Simulation summary

MgHfIrZn [F-43m] was studied in optB88-vdW, where its density of states within about 0.2 eV of the Fermi level equals 0.562 states/eV per atom and its mean Fermi velocity equals 4.900 10⁵ m/s. Within optB86b-vdW, TiPt2S3Se3 [P3m1] is found to have a density of states within about 0.2 eV of the Fermi level of 0.175 states/eV per atom. Within PBEsol+SOC, hcp Co [P63/mmc] (+1.5% shear strain between [1-100] and [0001]) is found to have a density of states within about 0.2 eV of the Fermi level of 0.867 states/eV per atom, a largest spin moment on one atom of 1.582 μB and a largest orbital moment on one atom, in size of 0.067 μB. When unstrained Co (P63/mmc) is measured, the ordered moment is 1.71 μB (powder, for Co). Within HSE, TiCu2Zn [Fm-3m] is found to have a density of states within about 0.2 eV of the Fermi level of 0.308 states/eV per atom and a mean Fermi velocity of 5.711 10⁵ m/s. Within vdW-DF2, Zr2NbIr2 [Immm] (on the lattice of Zr2NbCo2) is found to have a density of states within about 0.2 eV of the Fermi level of 0.823 states/eV per atom. Nb2TiMo [F-43m] was studied in DFT-LDA, where its density of states within about 0.2 eV of the Fermi level equals 1.419 states/eV per atom and its mean Fermi velocity equals 4.635 10⁵ m/s. V [Fddd] was studied in LAK, where its density of states within about 0.2 eV of the Fermi level equals 1.209 states/eV per atom and its mean Fermi velocity equals 3.951 10⁵ m/s. Within SCAN+rVV10, L12 NbAl3 is found to have a density of states within about 0.2 eV of the Fermi level of 0.488 states/eV per atom and a mean Fermi velocity of 5.523 10⁵ m/s.